According to HSE06+D3, Cs4Na3CaAsTe3 (C2/m) has a formation energy per atom of -1.14 eV atom⁻¹.
According to r2SCAN meta-GGA, LiNiN (Pmc21) has a calculated direct gap Eg^dir of 0.69 eV.
According to r2SCAN meta-GGA, L12 LaSn3 (Pm-3m) has a mean atomic volume of 27.7 Å³ per atom. When it is measured, the volume is 27.34 Å³/atom (diffraction).
According to r2SCAN meta-GGA, Tm3NiAl3Si2 (P-62m) has a mean atomic volume of 18.0 Å³ per atom.
At the r²SCAN+rVV10 level, Ba9(AsO5)(AsO4)5 (P1) shows a shear modulus of elasticity of 38 GPa and a Young's modulus (Y) of 98 GPa.
At the r²SCAN+rVV10 level, Zr3C2 (zirconium carbide) (P-3m1) shows a calculated energy gap of 0.00 eV.
At the r2SCAN meta-GGA level, KSbO3-type Bi3Ir3O11 shows a crystallographic density Dx of 11.03 g/cm^3, a decomposition energy ΔEd (compound minus competing phases) of -9 meV/atom, a cohesion energy of 4.60 eV atom⁻¹ and a Fermi-level density of states of 0.20 per eV per atom.
According to r2SCAN meta-GGA, PtTh2N2 (platinum thorium nitride) (P-3m1) has a formation energy per atom of -1.65 eV atom⁻¹.
According to r²SCAN+D4, the Ga2SiS2 (0001) surface (P-3m1) has a surface energy γ of 0.12 J/m².
According to r2SCAN meta-GGA, Sc9Hf11C4N16 (C2/m) has a bulk elastic modulus of 245 GPa.
At the r2SCAN meta-GGA level, the (110) surface of GaAl3N4 (I-42m) shows a surface energy γ of 2.41 J/m².
At the HSE06 hybrid DFT level, Lu3TaV7SiO24 (P1) (remark: the magnetic order is undecided) shows a net spin moment of 0.14 Bohr magnetons per atom.
According to r2SCAN meta-GGA, Ta2Nb3Ni17TlSb2 (P4/mmm) has a shear modulus of elasticity of 47 GPa and a Young's modulus (Y) of 122 GPa.
According to DFT (PBEsol), ZnNiB2O5 (P-1) has a net spin moment of 0.00 Bohr magnetons per atom.
According to r²SCAN+U, the Va_{O}× defect in InVO4 (indium vanadium oxide) (Cmcm) has a total magnetic moment change ΔM upon vacancy formation of 0.00 μB.
At the r2SCAN meta-GGA level, double perovskite Sr2AlTaO6 shows a calculated energy gap of 4.19 eV.